PET-OMat-S (machine-learned potential) gives lithium nickel copper oxide (Li₂NiCuO₄) (I4̄m2, no. 119) (remark: without LO-TO splitting) a top zone-centre optical mode of 552 1/cm.
GGA-PBEsol predicts that In₂BAlN₄ (I4̄, no. 82) ((001) in-plane biaxial strain of -1%) has a lattice strain perpendicular to the (001) planes of 1.224 %.
HSE06@PBE gives ordered In₀.₁Ga₀.₁Al₀.₈P (Cm, no. 8) a computed energy gap of 2.25 eV.
PBE+D3(BJ) gives lead mercury iodide (Pb₂HgI₆) (P3m1, no. 156) a mass per unit volume of 6.416 g cm⁻³, an average nearest-neighbor distance of 3.172 angstrom, a length of lattice vector a of 4.445 angstrom, a c lattice constant of 20.82 angstrom and an average Hg-site bond length (6 nearest neighbors) of 3.068 angstrom.
PBE+D3(BJ) gives BiSbSe2Cl2 (P21/m) (remark: doubtful) a reciprocal of the direction-averaged inverse hole effective mass of 1.182 m0.
GGA-PBE predicts that mercury chromium sulfide (HgCr₂S₄) (Fd3̄m, no. 227) (under uniaxial strain of +1.5% in the [001] direction) has a total magnetic moment per atom of 0.86 Bohr magnetons per atom. When unstrained HgCr2S4 (spinel, Fd-3m) is measured, the saturation moment per atom is 0.757 μB (4 K).
GGA-PBEsol predicts that CuIn2AsS2 (I-4m2) (on the lattice of CuIn2SbS2) (remark: doubtful: differences from other cells or methods may come from unequal k-meshes, smearings or other settings; without LO-TO splitting) has a top zone-centre optical mode of 274 1/cm.
GGA-PBEsol gives lanthanum mercury lead silicide (La₂HgPbSi₂) (Imm2, no. 44) (under uniaxial strain of -0.75% in the [100] direction) a V/N of 25.2 Å^3/atom.
GGA-PBE predicts that AgCuCl2 (R3m) (at 1.5 GPa) has a ΔV/V of -3.829 %.
PET-OMAD-S (machine-learned potential) predicts that intermetallic Pd₅Hg (P3m1, no. 156) has a V/N of 15.4 Å^3/atom.
r²SCAN gives NaO₄I (I4₁/a, no. 88) (remark: without LO-TO splitting) a top zone-centre optical mode of 849 1/cm. Experimentally, NaO4I (I41/a) has a highest zone-centre phonon of 847.3 cm⁻¹ (powder, 293 K, Raman).
r²SCAN predicts that Ta3VO10 (Pm) (+1.6% biaxial strain in the (001) plane, other dimensions held) has an average nearest-neighbor distance of 1.848 angstrom, a minimum distance from V to its nearest neighbors of 1.601 angstrom and a maximum distance from V to its first-shell neighbors of 1.759 angstrom.